Computed values

crystal & space group & system & functional & result & experimental value \\
\hline
Li2SrSnS4 & I-42m & - & DFT-r2SCAN & cell volume per atom 22.4 Å^3/atom & volume 21.94 Å³/atom (296 K, diffraction) \\
ScTiMo2C4 & P-3m1 & at: M & r2SCAN, harmonic & r2SCAN frequency of the lowest optical mode at Γ (negative values denote imaginary frequencies) 120 cm^-1; largest vibrational wavenumber at the Brillouin-zone centre (r2SCAN, LO shift omitted) 721 cm^-1; lowest phonon frequency at cell-doubling wave vectors from r2SCAN (negative values denote imaginary modes) 57 cm^-1; largest-magnitude imaginary frequency in the r2SCAN phonon spectrum (shown as negative, 0 if none) 0 cm^-1; maximum phonon wavenumber at the r2SCAN level 721 cm^-1; average phonon frequency (r2SCAN) 414 cm^-1 & - \\
chalcopyrite ZnSnAs$_2$ & I$\bar{4}$2d & - & r2SCAN+rVV10 & hole effective mass in the heaviest direction 0.37 m_0; hole density-of-states effective mass 1.16 m_0; splitting between the top two valence bands at the VBM 0.00 eV; minimum energy spacing between the highest and second-highest valence bands near the band edge 0.00 eV & hole mass 0.35 m_e \\
Mg2PtCd & Fm-3m & wavelength: 633, thickness: 10 & PBE, for the best-conducting or the mean polarisation & lowest plasmon energy for the electric field along the most conductive direction or averaged over directions 12.33 eV & - \\
trigonal Cs$_2$Al$_2$As$_2$O$_7$ & P$\bar{3}$m1 & - & DFT-HSE06 & calculated minimum direct energy gap 5.54 eV; mass per unit volume 3.88 g/cm3; energy relative to the most stable decomposition products 16 meV per atom & - \\
monoclinic SnO$_2$ & P2/m & - & LDA, of the electrons alone & refr. index 2.065; optical anisotropy Δn 0.222 & SnO2 (cassiterite (rutile), P42/mnm): size of the birefringence 0.097 (at 589 nm); SnO2 (rutile, P42/mnm): refractive index 1.9968 (tetragonal) \\
tetragonal CsSnBrCl$_2$ & P4/mbm & - & r2SCAN+rVV10 & electron effective mass m* 0.17 m_0 & - \\
tetragonal Na$_4$Mg$_2$Bi$_2$Sb$_3$ & P4/nmm & - & DFT-r2SCAN & mass per unit volume 4.94 g/cm3; energy relative to the most stable decomposition products 64 meV per atom; E$_{coh}$ 2.26 eV per atom; DOS at E$_F$ 0.34 per eV per atom & - \\
cubic Ta$_2$WRu & Fm$\bar{3}$m & - & DFT-PBEsol & intrinsic (phonon-limited) resistivity along the easy transport direction at room temperature 8.68 μΩ cm; electrical resistivity anisotropy ratio (max/min) 1.00; ρ$_{ph}$(77 K) from Ziman's resistivity formula 1.20 μΩ cm; phonon-limited temperature coefficient of resistivity α (300 K) 0.37 % per K; electron mean free time in the Drude model at room temperature 35.5 fs; Drude plasma frequency ω$_p$ from PBEsol 3.98 eV & - \\
orthorhombic GaPO$_4$ & C222$_1$ & - & DFT-r2SCAN & clamped-ion dielectric permittivity ε(∞) 2.46; frequency of the softest optical mode at the Brillouin-zone center 65 cm^-1; highest Γ-point phonon frequency including LO–TO splitting 1209 cm^-1 & GaPO4 (P3121): electronic permittivity 2.57 (optical) \\
AlB2-type LuB$_2$ & P6/mmm & - & anisotropic Eliashberg theory in PBEsol & T$_c$ obtained by solving the anisotropic Eliashberg equations 0.3 K & - \\
LuAl3(BO3)4 & R32 & - & DFT-HSE06 & calculated bandgap 7.69 eV & - \\
NiTl & P6/mmm & - & DFT (LDA) & net magnetic moment μ 0.00 μB per atom & - \\
AgO & P4/mbm & - & r2SCAN, for the best-conducting or the mean polarisation & lowest plasmon energy for the electric field along the most conductive direction or averaged over directions 1.77 eV & - \\
orthorhombic SrYPt & Pnma & - & DFT-r2SCAN & mass per unit volume 7.24 g/cm3; energy relative to the most stable decomposition products 71 meV per atom; E$_{coh}$ 4.70 eV per atom; DOS at E$_F$ 0.90 per eV per atom & - \\
tetragonal Li$_2$ZnS$_2$ & P$\bar{4}$m2 & - & r2SCAN+rVV10 & mass per unit volume 2.85 g/cm3; energy relative to the most stable decomposition products 104 meV per atom; E$_{coh}$ 3.41 eV per atom & - \\